First-principles data

When MnFe2Pt3Ni6 [Pmm2, no. 25] is calculated with r²SCAN, the D(E) averaged from about 0.4 eV below to about 0.4 eV above E_F is 0.524 states/eV per atom, the spin polarization around the Fermi energy is -40.44 % and the largest on-site spin moment is 3.820 Bohr magnetons. When lithium niobate-type ZnGeO3 is calculated with GGA-PBE, the directional harmonic mean hole mass ⟨1/m_h*⟩⁻¹ is 2.564 m₀. We ran GGA-PBEsol on TaNb2PO10 [P4mm, no. 99] and found that its CBM effective mass is 0.38 m₀. When Sr2TiNbO6 [I4/m, no. 87] is calculated with MACE-MPA-0 (machine-learned potential) (remark: without LO-TO splitting), the top zone-centre optical mode is 704 cm-1. When Zr2NbCN2 [P-3m1] is calculated with revTPSS, the formation energy is -1.35 eV atom⁻¹. We ran DFT-LDA on LiOH [P4/nmm] (+2% biaxial strain in the (001) plane, other dimensions held) and found that its directional harmonic mean hole mass ⟨1/m_h*⟩⁻¹ is 1.720 m₀, its E_strained − E_unstrained is 1.800 meV/atom and its ⟨σ_∥⟩ (tension positive) is 1.875 GPa. We ran GGA-PBE on Hf2NbMo2C5 [I4/mmm, no. 139] and found that its volume is 11.4 Å³/atom. When a two-dimensional structure of ordered W0.5Mo0.5Se2 is calculated with PBE0@PBE, the calculated direct band gap is 2.678 eV. When PtPdGeSi [Pm, no. 6] is calculated with PET-OMat-S (machine-learned potential), the volume is 16.0 Å³/atom. When perovskite KNiF3 [Pm-3m] is calculated with PET-OMat-S (machine-learned potential) (remark: not the ground state), the volume is 13.5 Å³/atom. When dyscrasite (Ag3Sb) [Pmm2, no. 25] (+2% [001] uniaxial strain) is calculated with PBEsol+SOC, the D(E) averaged from about 0.2 eV below to about 0.2 eV above E_F is 0.295 states/eV per atom and the mean Fermi speed is 8.882 10⁵ m/s. We ran DFT-LDA on Sn3MgO4 [P4mm, no. 99] and found that its formation energy is -1.84 eV atom⁻¹. We ran GGA-PBE on In4PN3 [P-43m, no. 215] and found that its formation energy is 0.12 eV atom⁻¹. We ran r2SCAN+D3(BJ) on Cs2TlBiBr6 [Fm-3m, no. 225] (-2.4% (001) biaxial strain) and found that its directional harmonic mean hole mass ⟨1/m_h*⟩⁻¹ is 0.166 m₀. We ran MACE-MPA-0 (machine-learned potential) on BaSnSO6 [F-43m, no. 216] and found that its lowest zone-center optical phonon frequency (negative if imaginary) is 114.4 cm-1. When Ge11C [P3m1, no. 156] (+1.6% (0001) biaxial strain) is calculated with r²SCAN, the D(E) averaged from about 0.4 eV below to about 0.4 eV above E_F is 0.074 states/eV per atom, the E_strained − E_unstrained is 5.753 meV/atom and the ⟨σ_∥⟩ (tension positive) is 2.740 GPa. When LaYLu2O6 [Pm, no. 6] (+2% [100] uniaxial strain) is calculated with revTPSS, the volume is 13.4 Å³/atom. We ran GGA-PBE on PF4Cl [P4/nmm, no. 129] and found that its volume is 17.6 Å³/atom. When Sr2ZnBi2 [Ibam, no. 72] (+2.4% [001] uniaxial strain) is calculated with SevenNet-l3i5 (machine-learned potential), the E_strained − E_unstrained is 1.743 meV/atom and the stress along the uniaxial loading direction (positive for tension) is 0.645 GPa. We ran LAK on ZrNbSi4 [Amm2, no. 38] (at the lattice parameters of TiNbSi4) and found that its D(E) averaged from about 0.2 eV below to about 0.2 eV above E_F is 0.354 states/eV per atom. When Be2Zn3S3Se2 [R3m, no. 160] is calculated with GGA-PBEsol, the formation energy is -0.78 eV atom⁻¹. When CoNi2Si6 [I4/mmm, no. 139] (6 GPa) is calculated with GGA-PBEsol, the lattice parameter a is 3.744 Å, the unit-cell parameter c is 15.83 Å, the volumetric mass density is 5.161 g/cc, the average nearest-neighbor distance is 2.278 Å, the min. Co–1NN distance is 2.275 Å and the distance from Co to its farthest first-shell neighbor is 2.275 Å. We ran rev-vdW-DF2 on α-GeSe [Pnma] and found that its volume is 23.6 Å³/atom. In experiments on GeSe (Pnma), the volume is 22.57 Å³/atom (diffraction). When ordered InP0.5As0.5 [P-4m2, no. 115] is calculated with GFN1-xTB (tight binding), the G_VRH is 17.23 GPa, the E_Hill is 47.21 GPa, the E − E(P3m1) is -10.14 meV/atom, the Poisson's ratio (Hill) is 0.370, the Vickers hardness (empirical model) is 2.602 GPa and the longitudinal wave velocity of the polycrystalline aggregate is 4.040 km/s. When MgSnP2C2 [Pmm2, no. 25] is calculated with GGA-PBEsol, the volumetric mass density is 3.368 g/cc, the average nearest-neighbor distance is 1.968 Å, the lattice parameter a is 2.629 Å, the cell length b is 5.055 Å, the unit-cell parameter c is 8.493 Å and the average nearest-neighbor distance at the 6-coordinate Sn site is 2.767 Å. We ran optB86b-vdW on W3Mn3B4 [Amm2, no. 38] (+2% [001] uniaxial strain) and found that its net magnetization is 0.50 μ_B/atom. We ran GGA-PBEsol on MgZn2O3 [P-3m1] and found that its formation energy is -1.86 eV atom⁻¹. When cubic perovskite CsMgF3 is calculated with r²SCAN (remark: without LO-TO splitting), the top zone-centre optical mode is 303 cm-1. When 3R-MoSe2 [R3m, no. 160] (-3% (0001) biaxial strain) is calculated with PET-MAD-S 1.6+D3(BJ) (machine-learned potential), the lowest zone-center optical phonon frequency (negative if imaginary) is 165.4 cm-1. We ran r²SCAN on LaPdIn [P-62m, no. 189] and found that its D(E) averaged from about 0.2 eV below to about 0.2 eV above E_F is 0.733 states/eV per atom. We ran PET-OMAD-S (machine-learned potential) on Ni2B [I4/mcm, no. 140] (+1% (100) biaxial strain) and found that its E_strained − E_unstrained is 1.966 meV/atom and its ⟨σ_∥⟩ (tension positive) is 3.729 GPa. When TlBiSe2 [R-3m, no. 166] (+2% (0001) biaxial strain) is calculated with r2SCAN+rVV10, the E_strained − E_unstrained is 4.745 meV/atom and the ⟨σ_∥⟩ (tension positive) is 1.271 GPa.